Simulation summary

Experimentally, Sb2O5 (C2/c) has a formation enthalpy of -971.9 kJ/mol (298 K, Barin thermochemical tables). Within r2SCAN, Sb2O5 (space group F-43m) is found to have an energy of formation of -1.08 eV per atom.
Within r²SCAN+rVV10, FeNiSe4 (space group P21/c) is found to have a net moment of 0.00 μB per atom.
Zr2Pt2BeSi (space group Pmn21) (no spin) was studied in r2SCAN, where its shear modulus equals 98 GPa and its Young's modulus equals 249 GPa.
FeCo2Ni2Al3 (space group Fmmm) was studied in r2SCAN, where its density equals 6.63 g/cm³, its cohesive energy equals 4.78 eV/atom and its states at Fermi level equals 0.316 per eV per atom.